r²SCAN-L predicts that L10 NiFe (P4/mmm) (-1.2% uniaxial strain along [001]) has a magnetic moment per atom of 1.65 μB/atom. When unstrained Fe0.5Ni0.5 (alloy, Fm-3m) is measured, the saturation moment per atom is 1.65 μB (magnetisation).
DD-RSH-CAM gives massicot (PbO) (+2% uniaxial strain along [010], other dimensions held) a calculated E_g (direct) of 3.654 eV and a median of the energy distribution of optical transitions of 6.428 eV. When unstrained PbO (P4/nmm) is measured, the smallest direct gap is 2.84 eV (300 K, optical absorption).
r²SCAN+SOC predicts that tetragonal HoNaRb₂F₆ (I4/m) has a magnetic moment per atom of 0.40 μB/atom.
PET-OMat-S (machine-learned potential) predicts that tetragonal Pt₃SrB (P4mm) has an elastic stiffness constant C44 of 38.24 GPa, an isotropic Poisson ratio (VRH) of 0.354, a v_L (polycrystal) of 3.927 km/s, a transverse wave speed c_T in a polycrystalline solid of 1.867 km/s and an elastic Debye temperature θ_D of 243.6 K.
HSE predicts that orthorhombic CdPb₂S₂Se (Imm2) has a calculated band gap of 1.03 eV.
HSE gives BiTe (Fm-3m) a formation energy from the elements of -0.03 eV per atom. In the lab, BiTe (P-3m1) shows a formation enthalpy of -34 kJ/mol (298 K, EMF of concentration cells).
MACE-MPA-0 (machine-learned potential) gives CaFeOTe (Cmcm) a Hill-averaged shear modulus G_H of 24.87 GPa, a VRH Young's modulus of 64.91 GPa, a highest Gamma-point phonon wavenumber of the calculated cell of 421.0 cm-1, an isotropic Poisson ratio (VRH) of 0.305, a v_L (polycrystal) of 4.330 km/s and a transverse wave speed c_T in a polycrystalline solid of 2.293 km/s.
PBEsol+U predicts that trigonal ScAuSe₂ (P3m1) (on the lattice of AgScSe2) has a calculated E_g (direct) of 0.535 eV.
PBE0 predicts that monoclinic H₄CrO₂Cl₂ (C2/m) (spins up-up-down) has a highest spin moment of any atom of 3.697 Bohr magnetons and an energy relative to the ferromagnetically initialized state of -7.074 meV per Cr atom.
DD-RSH-CAM gives HP-clinoenstatite MgSiO₃ (+2% biaxial strain in the (100) plane, other dimensions held) a calculated band gap of 8.64 eV. Experimentally, unstrained MgSiO3 (enstatite, Pbca) has a band gap of 8.8 eV (300 K, normal-incidence specular reflectance).
SCAN gives W3ReMn8 (P3m1) an electronic density of states near the Fermi level (within about 0.4 eV) of 1.056 states/eV per atom.
PET-OMat-S (machine-learned potential) predicts that trigonal VLiCs₂I₆ (P3̄m1) has a lowest optical phonon frequency at Γ (imaginary shown as negative) of 17.90 cm-1.
GAM gives tetragonal La₅PSb₄ (I4/mmm) a formation energy from the elements of -0.85 eV per atom.
r²SCAN predicts that orthorhombic VSTe (I2₁2₁2₁) has a cell volume per atom of 29.3 Å^3/atom.
mBEEF predicts that tetragonal USAs (P4/nmm) has a magnetic moment per atom of 0.89 μB/atom. In the lab, USAs (P4/nmm) shows a saturation moment per atom of 0.39 μB (4.2 K, spontaneous moment from easy-axis magnetisation).
HSE gives In2Ga5P6Sb (R3m) a cell parameter a of 4.015 Å, a lattice parameter c of 69.09 Å, a calculated density of 4.574 g cm⁻³, an average nearest-neighbor distance ⟨d_NN⟩ of 2.400 Å, a shortest Sb nearest-neighbour distance of 2.546 Å and a maximum first-shell bond length around antimony of 2.802 Å.
HSE03 gives tetragonal NiPd₂ (I4/mmm) (spins ferromagnetic) (remark: doubtful: the run may have ended in a false, metastable or unconverged electronic or spin state) a magnetic moment per atom of 0.56 μB/atom.
optPBE-vdW gives monoclinic ScNa₂AsSe₂S₂ (P2/m) (on the lattice of Na2ScSbSe2S2) a calculated band gap of 1.23 eV.
WC gives hexagonal PbHgTe₂ (P6₃mc) a cell volume per atom of 39.7 Å^3/atom.
rVV10 gives monoclinic C₃H₆CrN₂O₆ (P2₁/m) (at 0.5 GPa) a cell volume per atom of 9.9 Å^3/atom.
HSE predicts that orthorhombic GaFe₂AgTe₄ (Aem2) (remark: not the ground state; doubtful: it includes the strain energy of another functional's geometry) has an energy relative to the I4̄2m ordering of 10.62 meV per atom.
HSE predicts that tetragonal NbSi₃C₂Ge₂ (P4̄m2) (remark: doubtful) has an electronic density of states near the Fermi level (within about 0.2 eV) of 0.285 states/eV per atom.
HSE06+D3 gives monoclinic C₂H₅O₃Re (P2₁/c) (at 3 GPa) a maximum first-shell bond length around oxygen of 1.704 Å and a relative volume change of -15.52 %.
PET-OMat-S (machine-learned potential) gives rhombohedral Cd₂Pt₂Mg₃ (R3̄m) a formation energy from the elements of -0.48 eV per atom.
PET-OMAD-S (machine-learned potential) predicts that monoclinic ZnSnCa₂O₄ (P2/m) (at 16 GPa) has a cell volume per atom of 11.9 Å^3/atom.
HSE gives orthorhombic MoNiO₄ (Cmcm) (spins up-up-down-down) a highest spin moment of any atom of 1.709 Bohr magnetons and an energy measured from the state obtained with initially parallel spins of -4.618 meV per Ni atom. In experiments on MoNiO4 (C2/m), the ordered moment is 1.45 μB (for Ni, 1.5 K, neutron powder diffraction).
GGA-PBEsol predicts that hexagonal Al₃Cu₂PtSc₃ (P6̄2m) has an electronic density of states near the Fermi level (within about 0.2 eV) of 0.561 states/eV per atom.
HSE gives orthorhombic AuPtCa₂ (Amm2) (+2.4% uniaxial strain along [100]) a calculated band gap of 0.00 eV.
rMS-RPBEl gives SiSSe (P21/c) (-1% uniaxial strain along [001]) a calculated E_g (direct) of 3.344 eV.
evGW0@r²SCAN predicts that MgHg3Se2Te2 (Cmm2) has a calculated band gap of 0.59 eV.
HSE predicts that orthorhombic Al₅InPAs₅ (Pmm2) has a formation energy from the elements of -0.59 eV per atom.
vdW-DF-cx gives monoclinic PtWS₂Se₂ (Pm) an electronic density of states near the Fermi level (within about 0.2 eV) of 0.596 states/eV per atom.